| crystal | symmetry | case | observed | functional | remark | net magnetization [μ_B/atom] |
|---|---|---|---|---|---|---|
| intermetallic Ni₂Ag₃ | - | slab model of the (100) surface, about 8 Å thick | - | DFT-PBE | - | 0.06 |
| VCoPd3Ni3 | P-4m2 | - | - | vdW-DF-cx | doubtful | 0.39 |
| B2 FeV | - | - | net moment = 0.41 μB/atom (roughly) | DFT-PBE | - | 0.39 |
| intermetallic IrCo₂Pt | I4̄m2 | - | - | DFT-PBE | - | 0.86 |
| FeRuZnGe (iron ruthenium zinc germanide) | I4/mmm | - | - | DFT (LDA) | - | 0.37 |
| FeB (iron boride) | Pnma | (001) facet, 7.9 Å film | - | DFT-PBEsol | - | 0.80 |
| intermetallic La₂MnFeSn₂ | P4̄m2 | - | - | DFT-PBE | - | 1.02 |
| TiIrBr₆ (titanium iridium bromide) | C2/c | - | - | rev-vdW-DF2 | - | 0.12 |
| Bi₂MnSe₂Te₂ | R3̄m | 2D sheet, 1 layer | - | PBE+D3(BJ) | - | 0.71 |
| intermetallic FeCo₂Pt (110) | Pmmm | 4.2 Å film | - | DFT-PBEsol | - | 1.68 |
| CdI2-type Te₂V | - | 2D sheet, 1 layer | - | DFT (LDA) | - | 0.20 |
| CePrH6 | P4/mmm | - | - | DFT-r2SCAN | - | 0.38 |
| intermetallic Ni₂Cu₃ (110) | I4/mmm | 5.3 Å film | - | DFT-PBEsol | - | 0.16 |
| Sr₂FeO₄ (strontium iron oxide) | - | slab model of the (001) surface, about 12 Å thick (on the ordered crystal's own axes), with Mg for the outermost Sr | - | DFT-PBE | - | 0.45 |
| intermetallic MnCoAl₂ (110) | P4/mmm | 5.9 Å film | - | DFT-PBE | - | 0.83 |
| intermetallic CoCu (101̄0) | P6₃/mmc | 4.3 Å film | - | DFT-PBEsol | - | 0.89 |